Ba3SrS4 in Pm-3m | DFT (PBEsol) | bulk modulus: 48 GPa
AlBN₂ in No. 8, (001) plane strained biaxially by +1% | rev-vdW-DF2 | bulk modulus: 201 GPa
AlB₃N₄ in No. 215 | DFT (PBEsol) | bulk modulus: 316 GPa
YScAlN₃ in No. 156 | DFT (PBEsol) | bulk modulus: 203 GPa
rock-salt ZrC in Fm-3m | DFT (PBEsol) | bulk modulus: 237 GPa [expt.: bulk modulus = 206 GPa (298 K)]
W5Mo3 in R32 | DFT (PBEsol) | bulk modulus: 300 GPa
Heusler LiIrGa₂ | DFT-LDA | bulk modulus: 150 GPa
TaNb in Pm-3m | PET-OMat-S (machine-learned potential) | bulk modulus: 177 GPa
L12 ScAl3 in Pm-3m, at 10 GPa | DFT (PBEsol) | bulk modulus: 130 GPa [expt.: ScAl3 (L12 ordered cubic, Pm-3m) at ambient pressure: bulk modulus = 91.5 GPa (298 K)]
rock-salt RbF in Fm-3m | DFT (PBE) | bulk modulus: 25 GPa [expt.: bulk modulus = 26.2 GPa]
In₂AlP₃ in No. 119 | DFT (PBEsol) | bulk modulus: 73 GPa
strontium nitride hydride (Sr₂NH) in No. 166 | PET-OMAD-S (machine-learned potential) | bulk modulus: 45 GPa
c-boron arsenide, (110) plane strained biaxially by +2.4% | DFT (PBEsol) | bulk modulus: 118 GPa [expt.: unstrained BAs (cubic, F-43m): bulk modulus = 142 GPa (single crystal)]
antifluorite rubidium telluride | DFT (PBEsol) | bulk modulus: 13 GPa
ScInN₂ in No. 123, (1,1) superlattice | PET-OMat-S (machine-learned potential) | bulk modulus: 177 GPa
Nb in Im-3m | DFT-LDA | bulk modulus: 190 GPa [expt.: bulk modulus = 170 GPa (polycrystal, 293 K)]
CoPtCuAl₃ in No. 99 | PET-OMat-S (machine-learned potential) | bulk modulus: 149 GPa
YLu₃Ni₄Sb₄ in No. 215 | DFT (PBEsol) | bulk modulus: 105 GPa
AlNi in No. 166 | PET-OMAD-S (machine-learned potential) | bulk modulus: 137 GPa [expt.: AlNi (Pm-3m): bulk modulus = 158 GPa]
γ-copper(I) iodide | DFT (PBEsol) | bulk modulus: 49 GPa [expt.: bulk modulus = 35.5 GPa]
B2 SiRu | DFT (PBEsol) | bulk modulus: 277 GPa
NbMoN in No. 156 | DFT (r2SCAN) | bulk modulus: 261 GPa
LiScAl6 in Fm-3m | DFT (PBE) | bulk modulus: 76 GPa
Y3Tl2Zn in P-3m1 | PET-OMAD-S (machine-learned potential) | bulk modulus: 61 GPa